| Formula | Space group | System | measured | Theory | Remark | Result |
|---|---|---|---|---|---|---|
| orthorhombic Zr₄CN₃ | Cmmm | - | - | LDA | - | density of states within about 0.2 eV of the Fermi level 0.270 states/eV per atom |
| cubic ZrCu | Pm3̄m | -0.8% uniaxial deformation along [110] | - | PBE | - | density of states within about 0.2 eV of the Fermi level 1.279 states/eV per atom; mean Fermi velocity 3.026 10⁵ m/s; spin polarisation near the Fermi level -8.10 %; largest spin moment on one atom 0.167 μB; energy relative to the unstrained cell 0.381 meV/atom; uniaxial stress, positive in tension -0.708 GPa |
| hexagonal TaVSe₄ | P6̄m2 | - | - | LDA (VWN) | - | density of states within about 0.2 eV of the Fermi level 0.757 states/eV per atom; spin polarisation near the Fermi level -18.78 %; largest spin moment on one atom 0.649 μB |
| tetragonal Ni₂BaP₂ | I4/mmm | - | - | PBEsol+SOC | - | density of states within about 0.2 eV of the Fermi level 0.738 states/eV per atom |
| tetragonal SnCuBaSe₄ | I4mm | - | - | PBE+D3 | - | density of states within about 0.2 eV of the Fermi level 0.600 states/eV per atom |
| tetragonal CuPbTe₂ | P4/mmm | - | - | PBE | doubtful | density of states within about 0.2 eV of the Fermi level 0.626 states/eV per atom; mean Fermi velocity 5.237 10⁵ m/s |
| orthorhombic iron monoboride (FeB) | Pnma | -1.5% uniaxial deformation along [100] | unstrained FeB (Pnma): ordered moment = 1.1 μB (for Fe, 4 K, magnetisation) | PBE | - | density of states within about 0.2 eV of the Fermi level 0.788 states/eV per atom; spin polarisation near the Fermi level -77.57 %; largest spin moment on one atom 1.163 μB |
| K3Sr | Pm-3m | - | - | PBEsol | - | density of states within about 0.2 eV of the Fermi level 1.049 states/eV per atom; mean Fermi velocity 5.115 10⁵ m/s |